Task: estimate the vdW-DF-cx result for a freestanding sheet of In2SeS (No. 8) (1-layer slab).
Answer: electron affinity (EA) 4.33 eV

Q: What does PBE+D3 give for a (10-10) slab of w-InN (9.2 Å thick film)?
A: The surface formation energy is 1.41 J/m^2.

Q: What does B3LYP give for zinc-blende AlAs (F-43m)?
A: The theoretical largest gap near EF is 2.895 eV and the theoretical E_LUMO − E_HOMO is 2.895 eV.
In experiments on it, the band gap is 2.16 eV (cubic, indirect).

Q: What does r2SCAN give for the (11-20) surface of TaNbC2 (R-3m) (4.7 Å film)?
A: The E_vac − EF is 4.07 eV.

Task: estimate the r2SCAN+D3(BJ) result for SnSiGe2O8 (C2).
Answer: mean high-frequency relative permittivity 2.759 and long-wavelength refractive index n∞ averaged over polarisation directions 1.661

Task: estimate the PBE result for wurtzite InAs.
Answer: V/N 30.1 Å³/atom
In experiments on InAs (F-43m), the volume is 27.79 Å³/atom (diffraction).

Task: estimate the PBEsol result for B31 NiSi.
Answer: mean density of states in a window of roughly ±0.2 eV centred on EF 0.288 states/eV per atom

Q: What does LDA give for a (100) slab of Zn5S4Se (No. 44) (7.7 Å thick film)?
A: The electron affinity (EA) is 3.77 eV.

Q: What does HSEsol give for a freestanding sheet of InGaSSe (remark: doubtful)?
A: The electron affinity (EA) is 3.71 eV.

Q: What does PBE give for RuIr2NiSi8 (ruthenium iridium nickel silicide) (No. 10)?
A: The mass density is 7.106 g/cm3, the avg. NN distance rNN is 2.399 Å, the length of lattice vector a is 6.900 Å, the lattice parameter b is 3.974 Å, the unit-cell edge length c is 6.949 Å and the interaxial angle β in the conventional cell is 109.4 °.

Task: estimate the CHGNet 0.3.0 (machine-learned potential) result for a (100) slab of SrCu2O3 (strontium copper oxide) (No. 65) (8.0 Å thick film).
Answer: surface formation energy 0.53 J/m^2

Task: estimate the PW91 result for the neutral Si_Co defect in fluorite-type CoSi2 (24-atom supercell).
Answer: mean density of states in a window of roughly ±0.4 eV centred on EF 0.247 states/eV per atom

Q: What does revPBE give for a (0001) slab of D019 Ti3In (9.5 Å thick film)?
A: The mean density of states in a window of roughly ±0.2 eV centred on EF is 1.639 states/eV per atom.

Q: What does RPBE give for WMo6 (C2/m)?
A: The mean density of states in a window of roughly ±0.2 eV centred on EF is 0.609 states/eV per atom.

Q: What does LDA give for a freestanding sheet of SnO2 (tin oxide) (No. 186) (3-layer-thick film) (remark: doubtful)?
A: The electron affinity (EA) is 6.96 eV.
As measured, SnO2 (P42/mnm) has an electron affinity of 4.8 eV.

Task: estimate the SevenNet-0 (machine-learned potential) result for GaInO3 (gallium indium oxide) (No. 148).
Answer: enthalpy of formation -1.70 eV per atom